{"formula": "H2 O2 Zn1", "case": "nanosheet", "xc": "HSE06@PBE", "computed minimum direct band gap [eV]": 4.296}
{"formula": "S7 Te1 W4", "sg": "P3m1", "case": "-1.5% uniaxial strain along [11-20]", "xc": "PBE+D3(BJ)", "computed minimum direct band gap [eV]": 1.140}
{"formula": "Ge1 N6 Si2 Zn3", "sg": "P31m", "xc": "mBJ", "computed minimum direct band gap [eV]": 0.584}
{"formula": "As2 Ga2 In3 P3", "sg": "Imm2", "case": "-0.75% biaxial strain in the (010) plane", "xc": "LDA", "computed minimum direct band gap [eV]": 0.397}
{"formula": "copper niobium selenide Cu3NbSe4", "sg": "P-43m", "case": "on the lattice of Cu3NbS4", "xc": "HSE06", "computed minimum direct band gap [eV]": 2.552, "experimental value": "unstrained Cu3NbSe4 (P-43m): smallest direct gap 2.45 eV (powder, optical absorption)"}
{"formula": "silver niobium oxide AgNbO3", "sg": "Fd-3m", "xc": "PBEsol", "computed minimum direct band gap [eV]": 1.461, "experimental value": "AgNbO3 (Pbcm): optical gap 2.8 eV (roughly, at an unstated temperature, by optical absorption, on a polycrystal)"}
{"formula": "ScAl3N4", "sg": "Cm", "xc": "r2SCAN", "computed minimum direct band gap [eV]": 4.429}
{"formula": "As1 Ga4 P2 Sb1", "sg": "Pmm2", "case": "-2% biaxial strain in the (100) plane", "xc": "r2SCAN0", "computed minimum direct band gap [eV]": 2.092}
{"formula": "Ge1 Si3", "sg": "Pmn21", "case": "+3% biaxial strain in the (010) plane, other dimensions held", "xc": "GW (G₀W₀@PBE)", "computed minimum direct band gap [eV]": 0.939}
{"formula": "Pb4 S1 Se3", "sg": "Pmm2", "xc": "PBE0@PBE", "computed minimum direct band gap [eV]": 1.870}
{"formula": "calcium barium hafnium oxide CaBaHf2O6", "sg": "Amm2", "xc": "GW (G₀W₀@PBE)", "computed minimum direct band gap [eV]": 5.569}
{"formula": "BaZrO2Cl2", "sg": "P4mm", "case": "at 4 GPa", "xc": "HSE06@PBE", "computed minimum direct band gap [eV]": 3.858}
{"formula": "Ge1 Hf1 O4", "sg": "Cmmm", "case": "+1.5% biaxial strain in the (001) plane", "xc": "PBE", "computed minimum direct band gap [eV]": 1.771}
{"formula": "Ge1 N8 Si2 Sn3", "sg": "Imm2", "xc": "HSE06@PBE", "computed minimum direct band gap [eV]": 2.054}
{"formula": "monoclinic AlNbO4", "xc": "HSE06@PBE", "computed minimum direct band gap [eV]": 5.821}
{"formula": "indium gallium nitride InGa2N3", "sg": "Cm", "xc": "HSE06@PBE", "computed minimum direct band gap [eV]": 1.675}